Computed values

We ran r²SCAN+rVV10 on C6H2F4O2 [P21/c] (at 0.5 GPa) (remark: doubtful) and found that its harmonic mean of the directional hole effective masses is 7.343 mₑ. When Si8C2SnGe5 [Fmm2] (+0.75% shear strain between [100] and [010]) is calculated with DFT (r2SCAN), the mean NN distance is 2.265 angstrom, the smallest first-neighbour distance of germanium is 2.341 angstrom and the longest Ge bond length in the first coordination shell is 2.364 angstrom. When VPt₂S₆ [R3̄, rhombohedral] (magnetic moments reversed on every other (101̄1) plane) is calculated with PBEsol+SOC, the max. atomic spin moment m_s is 1.167 μ_B and the maximum on-site orbital magnetic moment (absolute value) is 0.066 μ_B. When VRh₃ [Pm3̄m, cubic] ((001)-plane biaxial strain: -1.6%) is calculated with DFT (PBEsol) (remark: doubtful: the average over energy may be far from the value at the Fermi level itself, and can even change the other way), the N(E) within ~0.2 eV of E_F is 0.587 states/eV per atom. We ran SOGGA11 on YSc₂GaN₄ [Cm, monoclinic] and found that its harmonic mean of the directional hole effective masses is 0.566 mₑ. We ran DFT (PBEsol) on Co4CN [Fdd2] and found that its heat of formation is -0.05 eV/atom. We ran MACE-MPA-0 (machine-learned potential) on Pb [Pm3̄n, cubic] and found that its mean atomic volume is 32.5 Å³/atom. Measurements on Pb (Fm-3m) find a volume of 30.32 Å³/atom (diffraction). When Ba2Ag2Zn4GaPb [C2] is calculated with DFT (r2SCAN), the smallest first-neighbour distance of gallium is 2.524 angstrom and the longest Ga bond length in the first coordination shell is 2.632 angstrom. When ScRhH₆ [R3̄m, rhombohedral] (lattice parameters set to YRhH₆ values) is calculated with DFT (r2SCAN), the calculated lowest direct bandgap is 0.967 eV. When TiMnO₃-II (pressurized to 10 GPa) is calculated with PET-OMat-S (machine-learned potential), the mean atomic volume is 10.5 Å³/atom. In experiments on TiMnO3 (R-3) at ambient pressure, the volume is 10.89 Å³/atom (diffraction). We ran DFT (LDA) on KTaSe₂ [P6₃/mmc, hexagonal] and found that its calculated lowest direct bandgap is 1.342 eV. When Hf4NbWSe6Te6 [P1] is calculated with rVV10, the N(E) within ~0.4 eV of E_F is 0.409 states/eV per atom.